Formula & Symmetry & System & Theory & Result & experiment \\
\hline
LiCo(CN$_2$)$_2$ & No. 58 & - & r2SCAN & ΔH$_f$ -0.16 eV atom⁻¹ & - \\
Li$_4$BN$_2$(N$_3$) & No. 123 & - & PET-MAD, harmonic (on a structure that the potential relaxed and DFT didn't) & MLIP-predicted lowest ω$_{opt}$(Γ) (< 0 if imaginary) 73 cm^-1; ω$_{max}$(Γ) (MLIP, no LO-TO splitting) 2237 cm^-1; MLIP-predicted frequency of the softest cell-doubling mode (negative for an unstable mode) 39 cm^-1; frequency of the most unstable phonon mode with a machine-learned interatomic potential (negative, or 0 if all modes are stable) 0 cm^-1; MLIP maximum phonon frequency 2321 cm^-1; MLIP-predicted mean phonon wavenumber 529 cm^-1 & - \\
CsCl-type RhIn & - & - & r2SCAN & magnetic moment 0.00 μB/atom & - \\
Li$_3$LaAs$_2$ & No. 164 & start: HSE06 & G0W0@HSE06 & lowest direct HSE06+G0W0 bandgap 1.66 eV; difference between the lowest direct and fundamental band gaps (E$_{dir}$ − E$_g$) from G₀W₀ on top of HSE06 0.55 eV & - \\
UMn2B2 & I4/mmm & - & r2SCAN & magnetic moment 0.41 μB/atom & - \\
CuCl$_2$ & No. 15 & - & r²SCAN+D4 & computed smallest valence-to-conduction band separation at the same k-point 0.96 eV & - \\
(H$_3$O)H$_2$SO$_4$(HSO$_4$)·H$_2$O & No. 1 & - & r2SCAN & density ρ 1.89 g/cm³; ΔE vs. competing phases 21 meV per atom; cohesive energy 3.81 eV atom⁻¹ & - \\
Ti3Co5B2 & P4/mbm & no spin & r2SCAN & cell volume per atom 10.6 A^3/atom & Ti3Co5B2 (P4/mbm): volume = 10.95 Å³/atom (diffraction) \\
BaNb$_7$O$_9$ & No. 123 & - & r2SCAN & cell volume per atom 12.9 A^3/atom & volume = 12.86 Å³/atom (diffraction) \\
TlPF$_6$ & No. 166 & - & HSE06 & computed VBM–CBM gap 7.23 eV & - \\
K2HfF6 & P-3m1 & - & HSE06 & computed smallest valence-to-conduction band separation at the same k-point 9.33 eV; density ρ 4.14 g/cm³ & K2HfF6 (C2/c): density = 4.76 g/cm³ \\
Cu2CdI4 & I-42m & - & HSE06 & computed VBM–CBM gap 2.65 eV & - \\